Calculated properties

compound  symmetry  case  theory  remark  result  experiment
RuIrMnTi  P42/mmc  -  r2SCAN  -  lattice constant a 4.267 Å; lattice constant c 6.213 Å; density 11.63 g/cm³; mean distance to the nearest neighbour 2.639 Å  -
Zn3HgS2Se2  R3m  biaxially strained by -1% in the (0001) plane  HSE06  -  lattice constant a 3.956 Å; lattice constant c 40.03 Å; density 5.683 g/cm³; mean distance to the nearest neighbour 2.409 Å; shortest distance from S to its first shell of neighbours 2.339 Å; longest distance from S to its first shell of neighbours 2.399 Å  -
ordered BBr1.5I1.5  Pm  under 2 GPa  HSE06+D3  -  lattice constant a 6.422 Å; lattice constant b 6.724 Å; lattice constant c 6.570 Å; density 4.305 g/cm³; mean distance to the nearest neighbour 1.968 Å; shortest distance from I to its first shell of neighbours 2.095 Å  -
In2Cu2Te3S  C2  uniaxial strain ∥ [001]: +2.4%  HSE06  -  lattice constant a 13.53 Å; lattice constant b 6.020 Å; lattice constant c 6.219 Å; density 5.678 g/cm³; mean distance to the nearest neighbour 2.493 Å; shortest distance from In to its first shell of neighbours 2.537 Å  -
C2H7N3S2  P-1  at 3 GPa  r2SCAN+D3(BJ)  doubtful: the cell may not be fully relaxed  lattice constant a 4.507 Å; lattice constant b 6.876 Å; lattice constant c 8.080 Å  -
Zn4Cu3Ag  P4/mmm  uniaxial strain ∥ [001]: +1.5%  r2SCAN  -  lattice constant a 3.947 Å; lattice constant c 6.815 Å; density 8.760 g/cm³; mean distance to the nearest neighbour 2.575 Å; longest distance from Ag to its first shell of neighbours 2.791 Å  -
KRbGe2H6  Pm  -  HSE06  -  lattice constant a 4.921 Å; lattice constant b 5.568 Å; lattice constant c 7.163 Å; density 2.485 g/cm³; mean distance to the nearest neighbour 1.875 Å; β of the conventional cell 110.1 °  -
Sc3Se2S  Immm  -  r2SCAN  -  lattice constant a 3.811 Å; lattice constant b 5.351 Å; lattice constant c 11.54 Å; density 4.585 g/cm³; mean distance to the nearest neighbour 2.613 Å  -
lanthanum yttriate (LaYO3)  P-6m2  biaxially strained by +1.6% in the (0001) plane  HSE06  -  lattice constant a 6.234 Å; lattice constant c 3.123 Å; density 4.357 g/cm³; mean distance to the nearest neighbour 2.347 Å; shortest distance from Y to its first shell of neighbours 2.322 Å; longest distance from Y to its first shell of neighbours 2.322 Å  -
GeI3  R-3  under 2 GPa  HSE06+D3  -  lattice constant a 6.949 Å; lattice constant c 21.59 Å; density 5.003 g/cm³; mean distance to the nearest neighbour 2.478 Å; shortest distance from I to its first shell of neighbours 2.498 Å; longest distance from I to its first shell of neighbours 2.498 Å  -
C4H12Si  Pnma  -  HSE06+D3  -  lattice constant a 12.80 Å; lattice constant b 7.996 Å; lattice constant c 6.186 Å; density 0.926 g/cm³; mean distance to the nearest neighbour 1.138 Å; shortest distance from C to its first shell of neighbours 1.092 Å  a = 13.131, b = 8.198, c = 6.329 Å (single crystal, 100 K, single-crystal X-ray diffraction, on the paper's own axes)
wurtzite CdS  P63mc  -  HSE06  -  lattice constant a 4.173 Å; lattice constant c 6.780 Å; density 4.693 g/cm³; mean distance to the nearest neighbour 2.550 Å; shortest distance from Cd to its first shell of neighbours 2.550 Å; longest distance from Cd to its first shell of neighbours 2.556 Å  a = 5.83 Å, density = 4.82 g/cm³ (hexagonal, 298 K)